Simulation summary

Compound & Symmetry & Functional & Remark & Volume [Å³/atom] & measured \\
\hline
VFe3 intermetallic & I4/mmm & r²SCAN+rVV10 & doubtful & 12.0 & - \\
C6NH6Br3 & P21/m & rev-vdW-DF2 & - & 13.8 & volume = 14.00 Å³/atom (133 K, diffraction) \\